crystal  symmetry  case  theory  remark  result  observed
GeSi5  P2/c  (001) surface, 12.3 Å film, hydrogen-capped  LDA  -  E_vac − E_CBM 4.09 eV  -
Nb3Ir  Pm-3n  -  MN12-SX  -  mean density of states in a window of roughly ±0.4 eV centred on E_F 0.413 states/eV per atom  -
MnCoO4  C2/m  Fe on the Mn site, 1 out of 6  rVV10  doubtful: the moment doesn't fit the electron count, so bands are partly filled on this k-mesh  mean density of states in a window of roughly ±0.4 eV centred on E_F 0.551 states/eV per atom; spin polarization near the Fermi level 40.43 %; net spin magnetisation per cell 12.87 μ_B; largest local magnetic moment (spin contribution) 2.498 μ_B  -
ordered Mg0.5Zn0.5Se0.125Te0.875  Pmm2  -  r²SCAN  -  conduction-band effective mass 0.18 m_e  -
Zr5TaZn4  P4/mmm  (110)-oriented surface, 9.4 Å thick layer  HISS  -  mean density of states in a window of roughly ±0.2 eV centred on E_F 0.653 states/eV per atom  -
Sr-åkermanite (strontium magnesium disilicate)  P-421m  Ca on the Mg site, 1 out of 4  r2SCAN+D3(BJ)-ATM  -  computed largest spacing between adjacent energy levels near the Fermi level 5.173 eV; computed energy gap between occupied and unoccupied states 5.173 eV  undoped Sr2MgSi2O7 (P-421m): optical gap 7.0 eV (roughly, between 10 K and room temperature, from the excitation spectra of Eu²⁺)
Pd3Cu4  R-3  Ag substituting for Cu (next to 8 Cu), 1 in 16  r²SCAN  -  lattice parameter along the a axis 11.15 Å; lattice parameter c 5.159 Å; ⟨d_NN⟩ (dopant site, 8-fold coordination) 2.635 Å; ΔV_atom/V_atom 1.446 %  -
TiNbMo  P3m1  (11-20)-oriented surface, 6.7 Å thick layer  HSE03+SOC  doubtful: it includes the strain energy of another functional's geometry  surface energy per unit area 2.48 J m⁻²  -
double perovskite CaHe2ZrF6  -  (110)-oriented surface, 12.1 Å thick layer  GGA-PBEsol  -  surface energy per unit area 0.50 J m⁻²  -
BaVF6  R-3  (11-20) surface, 3.7 Å film  r2SCAN+SOC  -  E_vac − E_CBM 5.35 eV  -
Zr2TiGa2  C2/m  Mo on the Ti site, 1 out of 7  vdW-DF-cx  -  mean density of states in a window of roughly ±0.4 eV centred on E_F 0.942 states/eV per atom  -
TiPd3Zn2  P4/mmm  -  BEEF-vdW  -  mean density of states in a window of roughly ±0.2 eV centred on E_F 0.483 states/eV per atom; spin polarization near the Fermi level 3.99 %; largest local magnetic moment (spin contribution) 0.460 μ_B  -